Simulation summary

We ran DFT-HSE06 on Sr3P2H4 (space group R-3m, No. 166) and found that its calculated minimum direct energy gap is 2.53 eV and its bandgap calculated with spin–orbit coupling (SOC) is 2.07 eV.

When the (001) surface of TiTa2Nb2Ni14Te (space group I4mm) (no spin) is calculated with DFT-r2SCAN, the surface formation energy is 0.81 J/m^2.

When Li4La2BeSiO8 (space group P-42m) is calculated with DFT-HSE06, the calculated electronic band gap is 5.87 eV.

When intermetallic VFe2Zn (space group Fm-3m, No. 225) is calculated with DFT-r2SCAN, the formation energy from the elements is 0.03 eV/atom.

We ran DFT-r2SCAN on intermetallic Zr3Al (space group Pm-3n, No. 223) and found that its formation energy from the elements is -0.26 eV/atom.

When the copper vanadium oxide Cu5V12O30 (space group P-1, No. 2) is calculated with r2SCAN+U (remark: the magnetic order is undecided), the maximum atomic magnetic moment μ_max is 0.71 μ_B, the saturation magnetisation μ_0M_s is 0.15 T and the lowest energy among non-FM spin configurations, referenced to FM is 0.0 meV per magnetic atom.

When a neutral In vacancy in Cd9In14GeS32 (space group C2/m) (In-rich) is calculated with DFT-r2SCAN, the energy of formation is 4.74 eV.

We ran DFT-r2SCAN on TiNbO4 (space group Aem2) and found that its magnetic moment is 0.00 μB per atom.

When Y7SbI24 (space group R3, No. 146) is calculated with DFT-HSE06, the calculated electronic band gap is 3.42 eV.

We ran DFT-r2SCAN on the hafnium titanium aluminum silicide Hf11Ti35AlSi (space group Pm, No. 6) and found that its calculated electronic band gap is 0.00 eV.

When CdRh2S4 (space group Fd-3m) is calculated with DFT-r2SCAN, the magnetic moment is 0.00 μB per atom.

When the barium tantalum nitride BaTaN2 (space group P2_1/m, No. 11) is calculated with r2SCAN+rVV10, the average volume per atom is 16.6 Å^3/atom.

When Co2NbIn (space group Fm-3m) is calculated with DFT-r2SCAN, the modulus of rigidity is 92 GPa and the modulus of elasticity in tension is 237 GPa.

When the hafnium vanadium nitride HfV2N3 (space group P2/c, No. 13) is calculated with DFT-r2SCAN, the K0 is 230 GPa.

When a (101) slab of Ag15CuCd8Ge8Se32 (space group P1, No. 1) is calculated with DFT-r2SCAN, the surface formation energy is 0.33 J/m^2.

We ran r2SCAN+rVV10 on ZnGaSbTe (space group Pmm2) (no spin) and found that its density ρ is 5.64 g/cc and its cohesive energy (E_coh) is 2.86 eV/atom.

We ran DFT-r2SCAN on HfNbBC (space group Cmcm, No. 63) and found that its modulus of rigidity is 168 GPa and its modulus of elasticity in tension is 413 GPa.

We ran DFT-HSE06 on Al2GeS (space group I-42d) and found that its calculated electronic band gap is 1.77 eV.

We ran HSEsol on Zn16Ge15BiSb31Te (space group P1, No. 1) and found that its density ρ is 5.73 g/cc and its signed distance to the hull of all other phases (positive above) is 48 meV/atom.

Experiment gives ZnSnAs2 (I-42d) a volume of 25.04 Å³/atom (diffraction). We ran DFT-HSE06 on chalcopyrite ZnSnAs2 (space group I-42d) and found that its average volume per atom is 25.5 Å^3/atom.

When the lanthanum ruthenium silicide LaRuSi (space group P4/nmm, No. 129) is calculated with DFT-r2SCAN, the modulus of rigidity is 41 GPa and the modulus of elasticity in tension is 103 GPa.

We ran r2SCAN+rVV10 on ordered RhIn0.5Ga0.5 (space group Fm-3m, No. 225) and found that its formation energy from the elements is -0.57 eV/atom.

We ran DFT-r2SCAN on LaSc2O4 (space group Cmcm) and found that its magnetic moment is 0.00 μB per atom.

We ran DFT-PBEsol on TaWCN (space group Pmm2, No. 25) and found that its formation energy from the elements is -0.75 eV/atom.